First-principles data

Calculations on La3Fe4Si4 [I-43m] with r²SCAN yield a mean Bader charge (La) of 1.38 e, a mean Bader charge (Fe) of -0.06 e and a mean Bader charge (Si) of -0.97 e.
Calculations on LaGa2 [I41/amd] with r²SCAN yield a quadrupole coupling size (Ga) of 3.57 MHz and a highest NQR line (Ga) of 2.00 MHz.
Calculations on NbFeRhIr [I-4m2] with r²SCAN yield a net magnetic moment of 0.0 μB per atom.
With r2SCAN+rVV10, we obtain for C10H16Cu2I2NP [P-1] an energy above hull of 106 meV/atom, a cohesive energy of 4.32 eV/atom, a density of 2.55 g/cm³ and a formation energy with spin-orbit coupling of -0.132 eV/atom.
Calculations on LaY2ScO [P4/mmm] with r²SCAN yield a nearest neighbours (Y–O) of 2.40 Å, a nearest neighbours (La–O) of 2.66 Å and a nearest neighbours (La–Sc) of 3.40 Å.
Calculations on YScPTe [R3m] with r²SCAN yield an interband ε2 (3 eV) of 8.7 and an interband ε2 (5 eV) of 7.3.
Experimentally, WSe2 (P63/mmc) has a smallest direct gap of 1.69 eV (0 K, reflectance of the A exciton). Experimentally, WSe2 (phase not stated) has a band gap of 1.2 eV (multilayer, approximate). With HSE06, we obtain for tungsten(IV) selenide [P-6m2] a calculated least direct gap of 1.96 eV, a calculated band gap with spin-orbit coupling of 1.46 eV and a calculated least direct gap with spin-orbit coupling of 1.67 eV.
Calculations on CaZrPd6 [P4/mmm] with r²SCAN yield a colour CIELAB (L*) of 82, a colour CIELAB (a*) of -6, a colour CIELAB (b*) of 3 and a colour CIELAB (C*) of 6.
Calculations on SrZrZn4 [P6/mmm] with r²SCAN yield an interband ε2 (3 eV) of 9.2 and an interband ε2 (5 eV) of 6.1.
With r2SCAN+U, we obtain for Cu6FeO8 [Fm-3m] a magnetisation of 0.25 T.
Calculations on U6Mn [I4/mcm] with r²SCAN yield a resistivity times mean free path along worst axis of 17.2 ×10⁻¹⁶ Ω m² and a spin polarisation of current of -15 %.
With r²SCAN, we obtain for Mg4RhPtSi2 [P-6m2] a reflectance (450 nm) of 47 %, a reflectance (550 nm) of 50 %, a reflectance (633 nm) of 47 % and a reflectance (650 nm) of 45 %.